{"formula": "(010) monoclinic yttrium(III) selenide surface", "sg": "C2/c, No. 15", "case": "12.0 Å thick", "xc": "GW (G0W0@PBE)", "calculated electronic band gap [eV]": 3.29}
{"formula": "kotulskite (PdTe)", "sg": "P63/mmc", "case": "(11-20) surface, 12.5 Å film", "xc": "DFT (PBEsol)", "calculated electronic band gap [eV]": 0.00, "measured": "bulk PdTe (P63/mmc): band gap = 0 eV (a metal, no gap)"}